SevenNet-0 (machine-learned potential) predicts that ZnLaNi2As2 (zinc lanthanum nickel arsenide) (P-3m1) has a volume of 17.1 Å³ per atom.
r2SCAN meta-GGA predicts that the Nb-V-Cr compound Nb4VCr (Amm2) has a density of 8.118 g/cm³, a mean distance to the nearest neighbour of 2.651 Å, a lattice constant a of 3.185 Å, a lattice constant b of 4.619 Å, a lattice constant c of 13.20 Å and a mean distance from V to its 8 nearest neighbours of 2.761 Å.
DFT (PBEsol) gives RbKCsRhH6 (P3m1) (remark: without LO-TO splitting) a highest zone-center phonon of 1827 cm⁻¹.
Measurements on unstrained ZrS (P4/nmm) find a volume of 19.88 Å³/atom (diffraction). HISS gives WC-type ZrS (P-6m2) (-1% biaxial strain in the (10-10) plane) a volume of 17.3 Å³ per atom.
SG4 gives Sr2InSi (strontium indium silicide) (C2) a density of states within about 0.4 eV of the Fermi level of 0.457 states/eV per atom.
r2SCAN meta-GGA gives NbMo (Cmmm) an electron-phonon coupling constant λ of 0.338 and an electrons' mean free path at 300 K of 13.58 nm.
PET-OMat-S (machine-learned potential) predicts that Mg2Hg4Se5S (Cm) has a transverse speed of sound in a polycrystal of 1.568 km/s and an elastic Debye temperature of 171.3 K.
PET-OMat-S (machine-learned potential) predicts that the Ta-Fe-Ni-Al compound TaFeNiAl (F-43m) has a shear modulus (Hill average) of 69.04 GPa, a Young's modulus (Hill average) of 184.3 GPa, an elastic constant C11 of 239.7 GPa, an elastic constant C12 of 159.2 GPa, an elastic constant C44 of 99.12 GPa and a Poisson's ratio (Hill average) of 0.335.
DFT (PBEsol) gives the Mn-Fe-Co-Sn compound MnFeCoSn (Pmmm) a density of 9.102 g/cm³, a mean distance to the nearest neighbour of 2.603 Å, a lattice constant a of 3.603 Å, a lattice constant b of 3.757 Å, a lattice constant c of 3.887 Å and a mean distance from the Fe site to its 14 nearest neighbours of 2.788 Å.
r2SCAN+D3(BJ) gives InGaI6 (indium gallium iodide) (C2) a density of 5.173 g/cm³, a mean distance to the nearest neighbour of 2.812 Å, a lattice constant a of 7.146 Å, a lattice constant b of 12.39 Å, a lattice constant c of 7.233 Å and a β of the conventional cell of 108.5 °.
r2SCAN+D3(BJ) predicts that LaFClI (R3m) (biaxially strained by +0.75% in the (0001) plane) has a lowest optical phonon at the zone centre (negative if imaginary) of 78.79 cm⁻¹.
SOGGA gives ZrRhPdAu (Pmmm) a bulk modulus of 213 GPa.
DFT (PBEsol) gives CaH4O2Br2 (C2/m) a lowest optical phonon at the zone centre (negative if imaginary) of 32.08 cm⁻¹.
HSE06 hybrid DFT gives Ti3SnO8 (P-43m) (remark: without LO-TO splitting) a highest zone-center phonon of 804 cm⁻¹.
r2SCAN meta-GGA predicts that magnesium sulfide (MgS) (P42/mnm) (biaxially strained by -2% in the (110) plane) has a strain normal to the (110) plane of 2.029 %.
optB86b-vdW gives In2SSe2 (R-3m) a volume of 24.5 Å³ per atom.